Computed values

monoclinic SnNi2Se2S (C2/m) | HSE06 (remark: doubtful: it relaxed to a cell whose proportions differ from the given one's by over 8%) | energy of mixing from SnNi2Se3 and SnNi2S3 in the P-3m1 structure 23.57 meV/atom
SrLaSi4 (I-4m2), (100) surface, 4.4 Å film | MS-PBEl | density of states within about 0.2 eV of the Fermi level 0.594 states/eV per atom
tetragonal ScFeSi (100) surface (P4/nmm), 9.7 Å slab | HSE12s | calculated band gap 0.00 eV
ZrMo2VS8 (Pmm2), Te substituting for S (next to 2 Mo and 1 V), 1 in 16 | MS-B86bl (remark: doubtful: it includes the strain energy of another functional's geometry) | substitution energy 0.48 eV
rhombohedral ScAl2CNO (R-3m), chlorine dopant on an oxygen site, on 1 of 8 sublattice sites | r2SCAN+D3(BJ)-ATM | substitution energy 5.26 eV
hexagonal BaPdP (P-6m2), neutral antisite palladium on the phosphorus sublattice, 24-atom supercell, elemental reference states | HSE06 (remark: doubtful: it includes the strain energy of another functional's geometry) | formation energy 1.33 eV
tetragonal Hf2Ta3Nb2C7 (I4mm), nitrogen dopant on a carbon site (site 6 of 7), N doping level: 7.14% | r2SCAN+SOC | density of states within about 0.4 eV of the Fermi level 0.284 states/eV per atom
K2CdGeSe2S2 (C2) | HSE06 | density 3.748 g/cm³ | mean distance to the nearest neighbour 2.576 Å | lattice constant a 10.38 Å | lattice constant b 8.004 Å | lattice constant c 6.745 Å | β of the conventional cell 129.9 °
Ti2FeRh5B2 (P4/mbm), neutral B-on-Fe antisite, 40-atom cell | r²SCAN | density of states within about 0.4 eV of the Fermi level 0.599 states/eV per atom | spin polarisation near the Fermi level -33.31 % | net spin moment of the cell 9.679 μB | largest spin moment on one atom 3.454 μB
rhombohedral GaAlSe3 (R3c) | SevenNet-0 (machine-learned potential) | lowest optical phonon at the zone centre (negative if imaginary) 27.87 cm⁻¹
tetragonal Sr2Pd2Ag (P4/mbm) | SevenNet-l3i5 (machine-learned potential) | elastic constant C44 23.89 GPa | Poisson's ratio (Hill average) 0.336 | longitudinal speed of sound in a polycrystal 3.380 km/s | transverse speed of sound in a polycrystal 1.680 km/s | elastic Debye temperature 190.2 K
tetragonal Cs2HfBr5I (I4mm) | vdW-DF-cx | formation energy -2.04 eV per atom
tetragonal Sc2Cu4Ga3Al (P-4m2), manganese dopant on a copper site (site 1 of 3), on 1 of 16 sublattice sites | r²SCAN | density of states within about 0.4 eV of the Fermi level 0.478 states/eV per atom | spin polarisation near the Fermi level 1.71 % | net spin moment of the cell 3.825 μB | largest spin moment on one atom 3.814 μB
orthorhombic calcium titanium oxide | MACE-MPA-0+D3(BJ) (machine-learned potential) | volume 11.2 Å³ per atom [experiment: volume 11.18 Å³/atom (diffraction)]
PbZrO3 (Pbam), Sn substituting for Pb (8-fold site), 1 in 8 | r2SCAN+rVV10 | substitution energy 0.30 eV
WMo (Fd-3m), (111) surface, 14.5 Å film | PBEsol | work function 4.26 eV
WAl5 (P6322) | HSEsol | density of states within about 0.4 eV of the Fermi level 0.136 states/eV per atom
NaCdAs (F-43m), (110) surface, 13.8 Å film | HSE06 | calculated band gap 0.65 eV
hexagonal Ti3Se4 (P6_3/m), gallium dopant on a titanium site, Ga doping level: 8.33% | GFN1-xTB (tight binding) | density of states within about 0.4 eV of the Fermi level 2.583 states/eV per atom
monoclinic HfTi2SiO8 (P2/m), neutral antisite silicon on the titanium sublattice, 48-atom supercell, elemental reference states | LDA (remark: doubtful: it includes the strain energy of another functional's geometry) | formation energy 1.78 eV
MgIn2SnO6 (R3), neutral Mg vacancy, 40-atom cell, from the pure elements | MACE-MPA-0 (machine-learned potential) | formation energy 7.63 eV
Rh3Al (I4/mmm), (100) surface, 3.8 Å film | PBEsol | surface energy 2.58 J/m²
monoclinic Ga8PAs4Sb3 (Cm) | HISS | calculated widest gap near the Fermi level 1.010 eV | calculated gap between filled and empty levels 1.010 eV
Cd5STe4 (R3m), (11-20) surface, 4.5 Å film | r²SCAN | electron affinity 3.34 eV